DFT results

## trigonal ordered In0.5Ga0.25Al0.25N (P3m1, no. 156)
PBE0@PBE results
calculated direct band gap: 2.100 eV

## 2H-CuAlO2 (P63/mmc)
GW (G0W0 from PBE) results
calculated direct band gap: 3.641 eV

## tetragonal aluminum niobate (AlNbO4) (P-4m2, no. 115)
AM05 results
calculated direct band gap: 2.234 eV

## hexagonal GaBNAs (P-6m2, no. 187), under an applied pressure of 0.5 GPa
HSE06+D3(BJ) results
calculated direct band gap: 0.362 eV

## monoclinic SnCdZn2O4 (Pm, no. 6)
HSE06@PBE results
calculated direct band gap: 1.951 eV

## willemite-II Si3N4 (I-43d), +2% biaxial strain in the (001) plane
r2SCAN+rVV10 results
calculated direct band gap: 4.739 eV
observed: unstrained Si3N4 (Fd-3m): band gap 5.05 eV

## tetragonal LaBiGa2O6 (P4/mmm, no. 123), under an applied pressure of 9 GPa
HSE06@PBE results
calculated direct band gap: 4.462 eV

## trigonal Hg3SSeTe (P3m1, no. 156), (0001) in-plane biaxial strain of +1.6%
PBE0 results
remark: doubtful: the k-mesh, or the interpolation on it, may be too coarse
calculated direct band gap: 0.659 eV

## trigonal In2AlSb3 (P3m1, no. 156)
PBE0 results
calculated direct band gap: 1.760 eV

## tetragonal lanthanum silver oxysulfide (LaAgOS) (I-4m2, no. 119), cell parameters taken from ErAgOS
HSE06 results
calculated direct band gap: 2.026 eV

## VTaO4 (Cmc21)
PBE+U results
calculated direct band gap: 2.661 eV

## orthorhombic ordered Ba0.5Sr0.5TiO3 (Pmm2, no. 25), uniaxial [001] strain of +2.4%
HSE06 results
calculated direct band gap: 3.836 eV
observed: Ba0.5Sr0.5TiO3 (alloy, Pm-3m): smallest direct gap 3.96 eV (film, optical transmittance)

## Ga2Sb2SeTe5 (Cm), on the lattice of In2Sb2SeTe5
PBE+D3(BJ) results
remark: doubtful: the gap is so narrow that the bands may be crossed or inverted
calculated direct band gap: 0.444 eV

## orthorhombic MgZn2Se3 (Imm2, no. 44), uniaxial [001] strain of +4.5%, laterally clamped
GLLB-SC results
calculated direct band gap: 2.777 eV

## zincblende zinc oxide, under +3.6% shear between [001] and [110]
r2SCANh results
calculated direct band gap: 1.991 eV
observed: unstrained ZnO (zinc blende, F-43m): band gap 3.27 eV

## trigonal GaAl2As2Sb (P3m1, no. 156), cell parameters taken from GaAl2P2Sb
LDA results
calculated direct band gap: 0.174 eV